In experiments on unstrained CuBiSeCl2 (Pnma), the band gap is 1.33 eV (powder, 300 K, diffuse reflectance). Within r2SCAN+D3(BJ), CuBiSeCl2 in Cmcm, orthorhombic ((001) in-plane biaxial strain of +0.8%) is found to have a computed smallest direct gap of 0.862 eV. Within DFT-PBEsol, a two-dimensional crystal of Sn3Se4S2 (uniaxially strained in-plane by +2%, normal to a shortest lattice vector) is found to have a computed smallest direct gap of 1.145 eV. Hg3Cd3SeTe5 in P3m1, trigonal was studied in hybrid DFT (HSE06), where its computed smallest direct gap equals 0.486 eV. MgPbZr2S6 in Pmm2, orthorhombic was studied in HSE06@PBE, where its computed smallest direct gap equals 2.847 eV. Within HSE06@PBE, a two-dimensional crystal of ZrSnS4 is found to have a computed smallest direct gap of 1.890 eV. Within PBE+D3(BJ), NaSbCl2I2 in P3m1, trigonal (under an applied pressure of 3 GPa) is found to have a computed smallest direct gap of 1.556 eV. In the lab, Al2O3 (alpha (corundum), R-3c) shows an optical gap of 8.7 eV (optical absorption). alumina in R-3m, rhombohedral was studied in DFT-PBE, where its computed smallest direct gap equals 2.790 eV. Within HSE06@PBE, Ba2ZnWO6 in Fm-3m (+2.4% uniaxial strain along [110], other dimensions held) is found to have a computed smallest direct gap of 4.888 eV. As measured, MgZnO2 (alloy, P63mc) has a band gap of 4.5 eV (film). Within HSE06@PBE, MgZnO2 in P3m1 (+2% uniaxial strain along [0001]) is found to have a computed smallest direct gap of 3.337 eV. As measured, LiZnN (F-43m) has a band gap of 1.91 eV (at an unstated temperature). lithium zinc nitride in F-43m, cubic was studied in hybrid DFT (HSE06), where its computed smallest direct gap equals 2.165 eV. ScAlO3 in C2/m was studied in r2SCAN+rVV10, where its computed smallest direct gap equals 5.049 eV. TiSnS4 in P-3m1, trigonal was studied in GW (G0W0@PBE), where its computed smallest direct gap equals 1.609 eV. In experiments on unstrained ZnO (wurtzite, P63mc), the band gap is 3.4 eV (300 K). wurtzite ZnO in P63mc (-0.75% biaxial strain in the (0001) plane) was studied in PBE+D3(BJ), where its computed smallest direct gap equals 0.741 eV. Hg3PbTe4 in Cm was studied in DFT (LDA), where its computed smallest direct gap equals 0.600 eV. Within mBJ, CdSe2O5 in C2/c, monoclinic is found to have a computed smallest direct gap of 4.253 eV. When Al0.5In0.5N (alloy, wurtzite, P63mc) is measured, the optical gap is 2.56 eV (film, sputtered on sapphire, degenerate n-type 10^20-10^21 cm-3, Burstein-Moss shifted). Within GW (G0W0@PBE), InAlN2 in P3m1, trigonal ([0001] axis strained uniaxially by +0.5%) is found to have a computed smallest direct gap of 1.841 eV.